First-principles data

According to PBEsol, rutile WO2 (remark: doubtful) has an electronic DOS in a window of about ±0.2 eV centered on the Fermi energy of 0.228 states/eV per atom.
According to PBEsol, PtSn4 [Ccce] (+1% biaxial strain in the (001) plane) has a unit-cell parameter a of 6.489 Å, a b of 11.48 Å, a lattice parameter c of 6.372 Å, a density ρ of 9.376 g/cm³, a mean NN distance of 2.791 Å and a shortest Sn–neighbor distance in the first coordination shell of 2.791 Å. Experiment gives PtSn4 (orthorhombic PtSn4 type, Ccce) a = 6.421, b = 11.359, c = 6.377 Å (single crystal, 300 K, Ccca setting, single-crystal X-ray diffraction, on the paper's own axes).
At the PBEsol level, Sc2AlN3 [P-3m1] shows a cell volume per atom of 10.2 Å³/atom.
At the PBEsol level, CuSn [P6/mmm] (-1.2% biaxial strain in the (0001) plane) shows a cell volume per atom of 18.7 Å³/atom. Experimentally, unstrained CuSn (P63/mmc) has a volume of 19.33 Å³/atom (diffraction).
According to rVV10, WMoSe6 [Amm2] has an incompressibility of 35 GPa.
According to PBEsol, monoclinic AgAl [No. 6] has an electronic DOS in a window of about ±0.2 eV centered on the Fermi energy of 0.282 states/eV per atom.
According to PET-OMat-S (machine-learned potential), Cd2Zn3O5 [Immm] (at 4 GPa) has a cell volume per atom of 11.8 Å³/atom.
According to PET-OMAD-S (machine-learned potential), γ-Zn3P2O8 [P21/c] (+2% uniaxial strain along [010], other dimensions held) has an elastic strain energy of 1.353 meV per atom and a uniaxial stress (tension positive) of 1.736 GPa.
At the GLLB-SC level, tetragonal CsPbFBr2 [No. 123] (-2.25% uniaxial deformation along [110]) shows a calculated direct band gap of 2.897 eV.
According to PBE, Hf2Cd [I4/mmm] has a density ρ of 11.83 g/cm³, a mean NN distance of 3.072 Å, a unit-cell parameter a of 3.096 Å, a lattice parameter c of 13.75 Å and a mean distance between the cadmium site and the 8 closest atoms of 3.161 Å. As measured, it has a = 3.27, c = 11.88 Å (MoSi2 type).
According to PBE+D3(BJ), tetragonal LuOI [No. 129] (under biaxial strain of -2% in the (001) plane) has a cell volume per atom of 21.9 Å³/atom. Experimentally, unstrained LuOI (P4/nmm) has a volume of 22.80 Å³/atom (293 K, diffraction).
At the PBEsol level, hexagonal LaHg2 [No. 191] (remark: without LO-TO splitting) shows a highest-frequency Γ mode without LO–TO splitting of 121 cm-1.
At the PBE level, tetragonal SnGe2Te3 [No. 139] shows a formation energy from the elements of -0.12 eV per atom.
At the LDA level, trigonal ordered Hg0.5Zn0.5S [No. 156] (-3% (0001) biaxial strain, out-of-plane dimension fixed) shows a mean NN distance of 2.324 Å, a shortest Hg–neighbor distance in the first coordination shell of 2.408 Å and a maximum distance from Hg to its first-shell neighbors of 2.476 Å.
At the PBEsol level, V6AlSiC4 [P-6m2] shows a density ρ of 5.391 g/cm³, a mean NN distance of 2.111 Å, a unit-cell parameter a of 2.892 Å, a lattice parameter c of 17.38 Å and a mean first-shell distance ⟨R⟩ for the V site of 2.030 Å.
At the RPBE level, tetragonal ordered BaZr0.5Ti0.5O3 [No. 123] (remark: doubtful) shows a hole effective mass (harmonic mean over directions) of 1.249 mₑ.
According to PET-OMat-S (machine-learned potential), tetragonal Ti5RhAl10 [No. 99] has a cell volume per atom of 15.7 Å³/atom.
At the PET-OMat-S (machine-learned potential) level, cubic TiRuCoNi [No. 216] shows a C11 of 177.4 GPa, a C12 of 185.8 GPa and a C44 of 102.6 GPa.
According to LDA, hexagonal CrSe2 [No. 194] (+2% (0001) biaxial strain, out-of-plane dimension fixed) has an elastic strain energy of 10.03 meV per atom and a direction-averaged in-plane stress σip (positive for tension) of 4.332 GPa.
According to PBE, trigonal ordered PbGe0.5Sn0.5 [No. 156] has a cell volume per atom of 36.7 Å³/atom.
According to PBE, orthorhombic ordered Al0.5In1.5SbBi [No. 42] (+2% uniaxial deformation along [010]) has a cell volume per atom of 29.7 Å³/atom.
According to r2SCAN, NiMn3O7 [R-3] has a net magnetization of 0.64 μB/atom.
According to PBE, TaRuN2 [P-6] (at 1.5 GPa) has a unit-cell parameter a of 5.159 Å, a lattice parameter c of 5.762 Å, a density ρ of 11.63 g/cm³, a mean NN distance of 2.038 Å, a shortest Ta–neighbor distance in the first coordination shell of 2.145 Å and a maximum distance from Ta to its first-shell neighbors of 2.170 Å.
According to HSE06, a freestanding sheet of ordered GaTe0.5Se0.5 (uniaxial strain εxx = +3%, x ∥ shortest lattice vector) has a calculated bandgap energy of 1.83 eV.